Benchmark for ullmannite NiSbS

Lattice constant a: calculated: DFT (PBE) 5.956 Å; r2SCAN meta-GGA 5.93 Å; DFT (PBEsol) 5.857 Å | experiment: 5.88 Å (NiSSb type)
Band gap: calculated: DFT (PBEsol) 0.00 eV; DFT-LDA 0.00 eV; HSE06 hybrid DFT 0.00 eV; r2SCAN meta-GGA 0.00 eV; r²SCAN+SOC 0.00 eV; DFT (PBE) 0.00 eV; r²SCAN+rVV10 0.00 eV | experiment: 0 eV (metallic, no gap)
Volume: calculated: PET-OMAD-S (machine-learned potential) 16.77 Å³/atom; PET-OMat-S (machine-learned potential) 17.53 Å³/atom; r²SCAN+rVV10 17.19 Å³/atom; DFT (PBE) 17.62 Å³/atom; DFT (PBEsol) 16.74 Å³/atom; r2SCAN meta-GGA 17.41 Å³/atom; MACE-MPA-0 (machine-learned potential) 17.63 Å³/atom; DFT-LDA 16.27 Å³/atom | experiment: 16.95 Å³/atom (diffraction); 17.41 Å³/atom (diffraction)
Density: calculated: r2SCAN meta-GGA 6.76 g/cm³; DFT (PBE) 6.67 g/cm³; DFT (PBEsol) 7.025 g/cm³; r²SCAN+rVV10 6.84 g/cm³ | experiment: 6.7 g/cm³ (ullmannite); 6.65 g/cm³ (ullmannite); 6.85 g/cm³ (ullmannite); 6.6 g/cm³ (ullmannite)
Thermal expansion at 300 K: calculated: DFT (PBEsol) 10.2 10⁻⁶/K; PET-OMAD-S (machine-learned potential) 11.09 10⁻⁶/K | experiment: 11.12 10⁻⁶/K (ullmannite, 313 K); 11.1 10⁻⁶/K (ullmannite, 298 K)
Debye temperature: calculated: PET-OMAD-S (machine-learned potential) 373.3 K; r2SCAN meta-GGA 370 K; DFT (PBEsol) 377.3 K | experiment: 310 K (calorimetric, low-temperature heat capacity)